Simulation summary

revTPSS predicts that AlGaAs2 (Pmn2_1) (remark: doubtful: it includes the strain energy of another functional's geometry) has an energy relative to the ordered Cm structure of -0.139 meV/atom.
MACE-MPA-0 (machine-learned potential) gives CoNiSn2 (Pmm2) (remark: doubtful: it relaxed to a cell whose proportions differ from the given one's by over 8%) a lowest optical phonon frequency at Γ (imaginary shown as negative) of 70.81 cm-1.
GGA-PBEsol predicts that L12 AuAg3 (Pm-3m) has a DOS within ~0.2 eV of E_F of 0.261 states/eV per atom, an arithmetic mean of the Voigt and Reuss shear moduli of 35.82 GPa, a Hill-averaged Young's modulus of 98.61 GPa, a C11 of 159.5 GPa, a C12 of 120.0 GPa and a C44 of 53.33 GPa.
PET-OMAD-S (machine-learned potential) gives PtAg2Cu3 (Cm) (remark: without LO-TO splitting) a highest Γ-point phonon frequency of 232 cm-1.
SevenNet-0 (machine-learned potential) gives In2GaAlSe6 (P-6m2) a C44 of 17.94 GPa.
GGA-PBE gives Ga2AlAsSb2 (Imm2) (shear strain of +1.5% between the [001] and [100] directions) a ⟨d_NN⟩ of 2.597 Å, a minimum distance from As to its nearest neighbors of 2.528 Å and a longest As bond length in the first coordination shell of 2.558 Å.
revPBE+D3(BJ) predicts that monoclinic InSe has a V/N of 25.3 A^3/atom.
GGA-PBE predicts that NbAl (P4/mmm) has a crystal density of 5.923 g/cm3, a ⟨d_NN⟩ of 2.825 Å, a cell parameter a of 2.825 Å, a lattice parameter c of 4.212 Å and a mean distance between the niobium site and the 12 closest atoms of 2.877 Å.
GGA-PBE predicts that GaGeSbS4 (I-4m2) has a DOS within ~0.2 eV of E_F of 0.185 states/eV per atom.
HSE06@PBE gives BeIBr (Ima2) ((001) in-plane biaxial strain of -2.4%) a theoretical direct gap E_g,dir of 5.419 eV.
CHGNet 0.3.0 (machine-learned potential) gives Ge3Si5 (Amm2) ((001) in-plane biaxial strain of +3%) (remark: without LO-TO splitting) a highest Γ-point phonon frequency of 361 cm-1.
Experiment gives NbC (Fm-3m) at ambient pressure a zone-centre TO phonon of 17 THz, or 567 cm⁻¹ (zone-centre optical mode, TO and LO not distinguished). CHGNet 0.3.0 (machine-learned potential) predicts that rock-salt NbC (Fm-3m) (P = 4.5 GPa) (remark: without LO-TO splitting) has a highest Γ-point phonon frequency of 166 cm-1.
As measured, NbN (Fm-3m) has a volume of 10.47 Å³/atom (diffraction). GGA-PBE predicts that δ-NbN has a V/N of 10.9 A^3/atom.
GGA-PBEsol gives hexagonal InGaO3 (P63/mmc) (+0.5% uniaxial strain along [0001]) (remark: without LO-TO splitting) a highest Γ-point phonon frequency of 642 cm-1.
r²SCAN predicts that Ga2AlBP4 (P3m1) has an electron effective mass m* of 0.23 m_e.
In experiments on KHF2 (I4/mcm), the volume is 13.68 Å³/atom (diffraction). LDA gives α-KHF2 (I4/mcm) a V/N of 12.2 A^3/atom.